Nb by vdW-DF2 => G (polycrystalline average) 21.9 GPa, isotropic modulus of elasticity E 62.7 GPa, polycrystalline Poisson's ratio ν 0.433, single-crystal elastic constant C11 216 GPa, single-crystal elastic constant C12 125 GPa, single-crystal elastic constant C13 125 GPa [experiment: shear modulus = 37.5 GPa (bcc, polycrystal, 298 K, commercial purity), Young's modulus = 103 GPa, Poisson's ratio = 0.38, C11 = 246 GPa (single crystal, 298 K, adiabatic), C12 = 134.5 GPa (bcc, single crystal, 300 K)]
Tl6SI4 (P4/mnc) by PBE0 => formation enthalpy -0.7 eV per atom [experiment: formation enthalpy = -595 kJ/mol (at 298 K, by electromotive force measurements)]
hexagonal YAuGe (P63mc, hexagonal) by revPBE => longitudinal sound speed 3.97 km/s, speed of sound (shear) 2.17 km/s, ΘD 259 K [experiment: Debye temperature = 289 K (calorimetric, T^3 term of the low-temperature specific heat)]
CuAl2O4 (Fd-3m) by BLYP => total magnetic moment per atom 0.1 Bohr magnetons per atom
monoclinic Na2In2GeSe6 (Cc, monoclinic) by DFT-LDA => formation enthalpy -0.6 eV per atom
monoclinic SeCl4 (C2/c, monoclinic) by DFT (r2SCAN) => lattice parameter a 16.797 Å, cell length b 10.136 Å, c-axis length 15.135 Å, crystallographic angle β 116.69 °
CdFe2O4 spinel ferrite by optB88-vdW => average volume per atom 12 A^3/atom
orthorhombic LaFeO3 (Pnma) by HSEsol => calculated band gap 3.5 eV
MnGa4 (Im-3m) by HSEsol => formation enthalpy 0.0 eV per atom
cubic Yb2Ti2O7 (Fd-3m, cubic) by revPBE => spin moment at the Yb site 0.76 μB [experiment: ordered moment = 0.87 μB (for Yb, neutron powder diffraction)]
rock-salt VO (Fm-3m) by BLYP => average volume per atom 10 A^3/atom [experiment: volume = 8.57 Å³/atom (diffraction)]
LiGdF4 (I41/a) by PBE+D3 (remark: of the electrons alone, at long wavelengths) => refraction index 1.56, double refraction 0.0463
rhombohedral RbClO3 (R3m, rhombohedral) by r2SCAN0 => formation enthalpy -0.8 eV per atom [experiment: formation enthalpy = -392.4 kJ/mol, or -0.8134 eV/atom (298 K)]
gahnite (ZnAl2O4), on the r2SCAN structure by G0W0 from PBE => calculated band gap 6.8 eV
beta-Ag8SnSe6, on the r2SCAN structure by mBJ (remark: it relaxed far from the starting structure) => calculated min. direct gap 0.79 eV [experiment: band gap = 0.82 eV]
tongbaite (Cr3C2) by HSEsol (remark: in its own antiferromagnetic order) => total magnetic moment per atom 0.0 Bohr magnetons per atom